{"compound": "AgBS2", "space_group": "C2/m", "method": "DFT-PBEsol", "electronic DOS in a window of about ±0.2 eV centered on the Fermi energy [states/eV per atom]": 0.316, "Hill-averaged shear modulus GH [GPa]": 18.84, "Young's modulus (Voigt–Reuss–Hill average) [GPa]": 50.70, "ν_VRH": 0.345, "vL (polycrystal) [km/s]": 4.268, "vt (polycrystal) [km/s]": 2.074}
{"compound": "BeCdGeS3O", "space_group": "P1", "method": "DFT-r2SCAN", "static dielectric constant κ": 9}
{"compound": "SrBi2O6", "space_group": "P-31m", "experiment": "volume = 15.77 Å³/atom (diffraction)", "method": "LAK", "volume [Å³/atom]": 16}
{"compound": "Ti6P", "space_group": "P-31m", "method": "DFT-r2SCAN", "calculated bandgap energy [eV]": 0.0}
{"compound": "LaPt3Al2", "space_group": "P6/mmm", "method": "DFT-HSE06", "electronic DOS in a window of about ±0.4 eV centered on the Fermi energy [states/eV per atom]": 0.352}
{"compound": "SrO", "space_group": "P6_3/mmc", "experiment": "SrO (Fm-3m): highest zone-centre phonon = 227 cm⁻¹ (infrared dielectric response)", "method": "DFT-PBEsol", "remark": "without LO-TO splitting", "top zone-centre optical mode [cm-1]": 317}
{"compound": "Si7C", "space_group": "Cm", "method": "DFT-HSE06", "enthalpy of formation [eV atom⁻¹]": 0.2}
{"compound": "CaLa", "space_group": "P4/nmm", "method": "DFT-PBEsol", "remark": "doubtful", "mean Fermi velocity ⟨vF⟩ [10⁵ m/s]": 1.746}
{"compound": "Sr2SH2", "space_group": "P-3m1", "method": "DFT-PBEsol", "frequency of the lowest Γ-point optical mode (negative values denote imaginary frequencies) [cm-1]": 101.1, "direction-averaged optical dielectric constant": 4.269, "isotropically averaged refractive index n(λ → ∞)": 2.066, "optical birefringence (extraordinary minus ordinary)": 0.008}
{"compound": "Ge3SiO8", "space_group": "Pmmm", "method": "DFT-r2SCAN", "Hill-averaged shear modulus GH [GPa]": 162.0, "Young's modulus (Voigt–Reuss–Hill average) [GPa]": 403.8, "ν_VRH": 0.246, "vL (polycrystal) [km/s]": 9.124, "vt (polycrystal) [km/s]": 5.294}
{"compound": "Sc2InAl2N5", "space_group": "R-3m", "system": "at 12 GPa", "method": "PET-OMAD-S (machine-learned potential)", "volume [Å³/atom]": 10}
{"compound": "Sr2SCl2", "space_group": "P-3m1", "method": "optB88-vdW", "remark": "doubtful: it relaxed to a cell whose proportions differ from the given one's by over 8%", "volume [Å³/atom]": 29}
{"compound": "Sr4As", "space_group": "Pm-3m", "system": "on the lattice of Ba4As", "method": "LAK", "calculated bandgap energy [eV]": 0.0}
{"compound": "Mg3NbN3", "space_group": "Cmcm", "method": "PET-OMat-S (machine-learned potential)", "bulk modulus B [GPa]": 105}
{"compound": "Rb2KCl3", "space_group": "P-3m1", "method": "DFT-HSE06", "volume [Å³/atom]": 35}
{"compound": "Be3SnS2Te2", "space_group": "P3m1", "system": "at 6 GPa", "method": "PET-OMat-S (machine-learned potential)", "volume [Å³/atom]": 19}
{"compound": "Ti2SSe2Te", "space_group": "P3m1", "method": "DFT-r2SCAN", "electronic DOS in a window of about ±0.2 eV centered on the Fermi energy [states/eV per atom]": 0.319}
{"compound": "Hf3TaCN3", "space_group": "Immm", "method": "r2SCAN+SOC", "calculated bandgap energy [eV]": 0.0}
{"compound": "NaYOsH6", "space_group": "F-43m", "method": "RPA@r2SCAN", "enthalpy of formation [eV atom⁻¹]": -0.5}
{"compound": "CaMg2CdO4", "space_group": "Cmmm", "system": "-1.5% biaxial strain in the (001) plane", "method": "DFT-PBEsol", "energy relative to the unstrained structure [meV/atom]": 4.572, "average in-plane stress (tensile positive) [GPa]": -4.288}
{"compound": "Ga2Al3As5", "space_group": "R3m", "method": "PET-OMat-S+D3(BJ) (machine-learned potential)", "Hill-averaged shear modulus GH [GPa]": 39.94, "Young's modulus (Voigt–Reuss–Hill average) [GPa]": 100.8, "single-crystal elastic constant C11 [GPa]": 131.4, "single-crystal elastic constant C12 [GPa]": 44.35, "single-crystal elastic constant C13 [GPa]": 35.71, "single-crystal elastic constant C33 [GPa]": 140.1}
{"compound": "WNbMo6", "space_group": "Amm2", "method": "PET-OMAD-S (machine-learned potential)", "enthalpy of formation [eV atom⁻¹]": 0.0}
{"compound": "K2HgSe", "space_group": "Fm-3m", "method": "DFT-r2SCAN", "conduction-band effective mass [m₀]": 0.40}
{"compound": "L12 CrPt3", "space_group": "Pm-3m", "experiment": "saturation moment per atom = 0.63 μB (spontaneous magnetization)", "method": "WC", "magnetic moment per atom [μ_B/atom]": 0.7}
{"compound": "CsBrF2", "space_group": "R-3m", "system": "+0.75% biaxial strain in the (0001) plane", "method": "DFT-PBEsol", "remark": "without LO-TO splitting", "top zone-centre optical mode [cm-1]": 450}
{"compound": "SrMg2SbBi", "space_group": "P3m1", "system": "on the lattice of BaMg2SbBi", "method": "DFT-HSE06", "calculated bandgap energy [eV]": 1.3}
{"compound": "AgTaO3", "space_group": "Pm-3m", "method": "SOGGA", "frequency of the lowest Γ-point optical mode (negative values denote imaginary frequencies) [cm-1]": 41.50, "direction-averaged optical dielectric constant": 6.783, "isotropically averaged refractive index n(λ → ∞)": 2.604, "optical birefringence (extraordinary minus ordinary)": 0.000}
{"compound": "BaCaLa2Rh", "space_group": "P4/mmm", "method": "DFT-HSE06", "calculated bandgap energy [eV]": 0.0}
{"compound": "TiNbAu", "space_group": "P4/nmm", "system": "+0.8% uniaxial strain along [100]", "method": "MACE-MPA-0 (machine-learned potential)", "remark": "without LO-TO splitting", "top zone-centre optical mode [cm-1]": 227}
{"compound": "InAl2NAs2", "space_group": "Cm", "system": "at 8 GPa", "method": "DFT-r2SCAN", "distance from nitrogen to the furthest atom in its first coordination sphere [Å]": 2.184, "relative volume change [%]": -7.328}
{"compound": "La2O2Te", "space_group": "I4/mmm", "system": "+0.75% uniaxial strain along [110]", "method": "DD-RSH-CAM", "calculated bandgap energy [eV]": 2.9}
{"compound": "HfVGe4", "space_group": "C2/m", "method": "PBEsol+DMFT", "maximum long-time d-shell magnetic moment in the paramagnetic phase [μ_B]": 0.257, "instantaneous d-shell moment (maximum over sites) [μ_B]": 1.911, "quasiparticle mass enhancement 1/Z": 1.138}